crystal & space group & system & functional & remark & result & experiment \\
\hline
Nb3Mo3PtAl & Pmm2, No. 25 & -2% axial strain in the [100] direction & PBE & - & calculated bandgap energy 0.00 eV & - \\
PdTe2 & P-3m1, No. 164 & - & BLYP & - & near-Fermi-level density of states (DOS, window half-width ≈ 0.2 eV) 0.527 states/eV per atom & - \\
hcp Ru & P63/mmc & at 2 GPa & PBEsol & - & near-Fermi-level density of states (DOS, window half-width ≈ 0.2 eV) 0.759 states/eV per atom; ⟨vF⟩ 7.053 10⁵ m/s; melting temperature 2783 K & Ru (cph, P63/mmc) at ambient pressure: melting point = 2310 °C \\
TiN & P63/mmc, No. 194 & lattice parameters set to MoN values & PBEsol & - & total density of states (TDOS) at EF 0.630 states/eV per atom; spin polarization ratio near the Fermi energy 19.28 %; maximum spin magnetic moment on a single atom 0.289 Bohr magnetons & - \\
Cr2OTeI2 & Pmm2, No. 25 & - & r²SCAN+rVV10 & - & near-Fermi-level density of states (DOS, window half-width ≈ 0.2 eV) 0.477 states/eV per atom; spin polarization ratio near the Fermi energy 85.24 %; maximum spin magnetic moment on a single atom 3.562 Bohr magnetons & - \\
Ca2TiSnO6 & P4/mmm, No. 123 & - & LDA & - & ΔHf -2.95 eV per atom & - \\
Ba2MgCl4I2 & I4/mmm & at 0.5 GPa & PBEsol & - & effective mass of electrons 0.62 mₑ & - \\
ZrGeSiN4 & Cm, No. 8 & - & PBEsol & - & mean atomic volume 10.9 Å^3/atom & - \\
HfZrNb2O8 & Pmm2 & +1% biaxial strain in the (001) plane & PBEsol & - & energy relative to the unstrained structure 3.683 meV/atom; ⟨σ∥⟩ (tension positive) 5.679 GPa & - \\
NiWO4 & P2/c, No. 13 & - & PBEsol & not the ground state & maximum spin magnetic moment on a single atom 1.499 Bohr magnetons & ordered moment = 2.25 μB (single crystal, for Ni, single-crystal neutron diffraction) \\
CaMg14Nb & P-6m2, No. 187 & biaxially strained by +1.6% in the (0001) plane & PBEsol & - & out-of-plane strain normal to (0001) -0.607 % & - \\
NbV3O8 & C2/m, No. 12 & - & PBEsol & doubtful: the average over energy may be far from the value at the Fermi level itself, and can even change the other way & near-Fermi-level density of states (DOS, window half-width ≈ 0.4 eV) 0.518 states/eV per atom; spin polarization ratio near the Fermi energy 84.04 % & - \\
SrCaTi2O6 & Cmmm, No. 65 & biaxially strained by -1% in the (001) plane & HSE03 & - & calculated bandgap energy 3.15 eV & - \\
Sn3SiGe4 & Cm, No. 8 & biaxially strained by -0.5% in the (001) plane & WC & - & energy relative to the unstrained structure 0.435 meV/atom; ⟨σ∥⟩ (tension positive) -0.516 GPa & - \\
MnFe5 & P-3m1, No. 164 & biaxially strained by -1.5% in the (0001) plane & MACE-MPA-0 (machine-learned potential) & - & mean atomic volume 11.3 Å^3/atom & - \\
monoclinic LiYO2 & P21/c, No. 14 & biaxially strained by +1.2% in the (001) plane & GLLB-SC & doubtful & hole conductivity effective mass (directional harmonic mean) 1.679 mₑ & - \\